Computed values

* MgZn2Al6 in C2/m: r2SCAN bulk modulus 81 GPa
* Sc-Pd-Zn compound Sc$_3$Pd$_2$Zn in P4/mmm, #123: r2SCAN bulk modulus 106 GPa
* C$_2$H$_6$ClCuSe in P2$_1$/c, #14: r²SCAN+rVV10 bulk modulus 15 GPa
* Ca-Zr-Ir compound CaZr$_2$Ir$_2$ in I4/mmm, #139: r2SCAN bulk modulus 125 GPa
* Y-Sc-Ag compound YScAg$_4$ in C2/m, #12: r2SCAN bulk modulus 89 GPa
* ScZrSn in P4/nmm: r2SCAN bulk modulus 84 GPa
* Mg-Ti-Co compound MgTi$_2$Co$_3$ in P4/mmm, #123: r2SCAN bulk modulus 112 GPa
* Mn5Sb(PO4)6 in P1: r²SCAN+U bulk modulus 130 GPa
* Nb-Ni-Zn compound NbNiZn in P6$_3$/mmc, #194: r2SCAN bulk modulus 180 GPa
* LaYGeSe in R3m, #160: r²SCAN+rVV10 bulk modulus 67 GPa
* germanium dioxide in C2/c, #15: r2SCAN bulk modulus 25 GPa; vs experiment: GeO2 (rutile structure, P42/mnm): bulk modulus 257.6 GPa (298 K, adiabatic)
* Sr-Rh-Zn compound Sr$_3$Rh$_7$Zn$_2$ in R$\bar{3}$m, #166: r2SCAN bulk modulus 124 GPa
* Ba8Pd3P in R-3m: r²SCAN+rVV10 bulk modulus 14 GPa
* zirconium cobalt nitride Zr$_8$Co$_2$N in C2/m, #12: r2SCAN bulk modulus 114 GPa
* orthorhombic BaBr2 in Pnma: r²SCAN+rVV10 bulk modulus 31 GPa; vs experiment: bulk modulus 38.6 GPa
* silver tin telluride Ag$_2$SnTe$_3$ in Fdd2, #43: r²SCAN+rVV10 bulk modulus 42 GPa
* GaVF6 in R-3: r²SCAN+U bulk modulus 37 GPa
* chromium oxybromide in Pmmn, #59: r²SCAN+U+rVV10 bulk modulus 49 GPa
* La-Rh compound La$_7$Rh$_3$ in P6$_3$mc, #186: r2SCAN bulk modulus 46 GPa
* PaO2I in Cmcm: r²SCAN+rVV10 bulk modulus 50 GPa
* antimony trisulfide in C2/m, #12: r²SCAN+rVV10 bulk modulus 21 GPa; vs experiment: Sb2S3 (Pnma): bulk modulus 26.9 GPa (pressure-volume equation of state)
* LaNiAg in Cmcm: r2SCAN bulk modulus 68 GPa
* strontium bismuth oxide Sr$_4$BiO$_7$ in P2$_1$, #4: r2SCAN bulk modulus 87 GPa
* spinel nickel cobalt sulfide: r2SCAN bulk modulus 135 GPa
* gallium hafnium nitride Ga$_2$Hf$_5$N$_3$ in R$\bar{3}$m, #166: r2SCAN bulk modulus 186 GPa
* C$_4$H$_6$CdO$_2$S$_4$ in C2/c, #15: r²SCAN+rVV10 bulk modulus 18 GPa
* tantalum iron arsenide Ta$_6$FeAs$_2$ in P$\bar{6}$2m, #189: r2SCAN bulk modulus 217 GPa
* Ni-Pt-Ga compound Ni$_3$PtGa$_2$ in Cmmm, #65: r2SCAN bulk modulus 197 GPa
* Ti-Rh-Zn compound TiRh$_6$Zn$_5$ in Cmmm, #65: r2SCAN bulk modulus 200 GPa
* rhodium iron germanide Rh$_2$FeGe in I4/mmm, #139: r2SCAN bulk modulus 221 GPa
* yttrium nickel phosphide YNi$_3$P$_2$ in C2/m, #12: r2SCAN bulk modulus 170 GPa
* Ba$_3$V$_2$Se$_3$S$_4$ in P6$_3$, #173: r²SCAN+rVV10 bulk modulus 36 GPa